Computed values

Q: What does PBEsol+D3(BJ) give for the (100) surface of θ-Al2O3 [C2/m] (5.8 Å film)?
A: The electron affinity is 2.97 eV.
In the lab, Al2O3 (amorphous) shows an electron affinity of 3 eV.

Task: estimate the PW91 result for the (110) surface of chalcopyrite AgGaS2 [I-42d] (4.1 Å film).
Answer: electron affinity 3.93 eV

Q: What does PET-OMat-S (machine-learned potential) give for the (11-20) surface of NbVN2 [P-6m2] (4.3 Å film)?
A: The surface energy is 2.11 J/m2.

Task: estimate the SevenNet-l3i5 (machine-learned potential) result for FePtNi [No. 156].
Answer: energy of formation 0.14 eV/atom

Q: What does PBE+D3(BJ) give for MoSSe [Cm]?
A: The lattice constant a is 12.51 Å, the lattice constant b is 3.216 Å and the lattice constant c is 9.619 Å.

Task: estimate the PBE result for Pt4S2SbSe5 [Pm] (middle pair).
Answer: density of states within about 0.4 eV of the Fermi level 0.292 states/eV per atom

Q: What does PBE give for the (100) face of hafnium titanate (HfTiO₄) [No. 5] (7.3 Å thick film)?
A: The ionization energy is 7.69 eV.

Task: estimate the revTPSS result for a sheet of Mg₃CdI₈ (remark: doubtful: it includes the strain energy of another functional's geometry).
Answer: energy of mixing from CdI2 and MgI2 as such sheets 1.725 meV/atom

Q: What does LDA give for HfTiGeSi3 [C2]?
A: The shortest distance between two atoms is 2.561 Å.

Task: estimate the PBEsol result for neutral antisite Au on the Pt sublattice (AuPt) in PtAuIn₄ [No. 166] (24-atom supercell).
Answer: density of states within about 0.4 eV of the Fermi level 0.349 states/eV per atom

Q: What does vdW-DF-cx give for the (001) face of FeCo₂ [No. 63] (6.1 Å thick film)?
A: The net moment is 1.92 μB/atom.

Task: estimate the HSE06 result for neutral antisite In on the Al sublattice (InAl) in InAlP₂ [No. 115] (32-atom supercell) (remark: doubtful).
Answer: theoretical widest gap near the Fermi level 2.164 eV
In experiments on Al0.5In0.5P (alloy, F-43m), the smallest direct gap is 2.69 eV (film, 5 K).

Q: What does r2SCAN give for the (001) face of ZrSi2-type hafnium digermanide (9.4 Å thick film)?
A: The work function is 4.32 eV.

Q: What does PBE0 give for a S substitutional on F (SF) in calcium fluoride (CaF₂) [No. 225] (1 in every 16 substituted) (remark: doubtful: the cells may differ in a second way, such as a distortion that only some of them made, so their differences needn't come from the stated change)?
A: The theoretical widest gap near the Fermi level is 4.223 eV and the theoretical gap between filled and empty levels is 3.195 eV.
Experimentally, undoped CaF2 (Fm-3m) has a band gap of 12.1 eV.

Task: estimate the AM05 result for Al₁₀As₂Sb₅P₃ [No. 6].
Answer: energy of mixing from Al5AsSb4 and Al5AsP4 in the R3m structure 31.14 meV/atom

Q: What does revPBE give for the (110) face of NiSiAs [No. 216] (7.9 Å thick film) (remark: doubtful)?
A: The density of states within about 0.2 eV of the Fermi level is 0.361 states/eV per atom.

Task: estimate the r2SCAN result for Pt₆GeSi₅ [No. 6].
Answer: density of states within about 0.4 eV of the Fermi level 0.175 states/eV per atom

Task: estimate the PBE result for the (100) face of t-zirconia (9.1 Å thick film).
Answer: theoretical smallest direct gap 3.071 eV
In experiments on ZrO2 (tetragonal, P42/nmc), the smallest direct gap is 5.87 eV (film, nanostructure, 5 nm layers in Al2O3 nanolaminate, Al2O3 absorption subtracted, optical transmission and reflection).

Q: What does PBE give for the (100) face of LaGeSn [No. 119] (8.7 Å thick film)?
A: The mean distance to the nearest neighbour is 2.845 Å, the distance between the film's outermost nuclei is 7.277 Å and the shortest distance between two atoms is 2.626 Å.

Task: estimate the LDA result for silicon carbide (SiC) [No. 194].
Answer: volume 8.3 Å³/atom
When SiC (51-layer polytype, R3m) is measured, the volume is 10.34 Å³/atom (diffraction).

Task: estimate the PBEsol result for the (001) face of C11b niobium disilicide (12.3 Å thick film).
Answer: mean distance to the nearest neighbour 2.567 Å, distance between the film's outermost nuclei 10.36 Å and shortest distance between two atoms 2.513 Å

Q: What does HSE06 give for Cd₂ZnHgSe₄ [No. 7] (remark: doubtful: it includes the strain energy of another functional's geometry)?
A: The energy of mixing from CdHgSe2 and CdZnSe2 in the Pmn21 structure is 4.311 meV/atom.

Q: What does PBE+D3(BJ) give for Tl₃Al₃Se₅Te [No. 8]?
A: The mean electron mass is 0.11 m_e.

Q: What does RPBE give for a (110) film of iron monoaluminide (FeAl) (thickness: approx. 8 Å)?
A: The work function is 4.29 eV.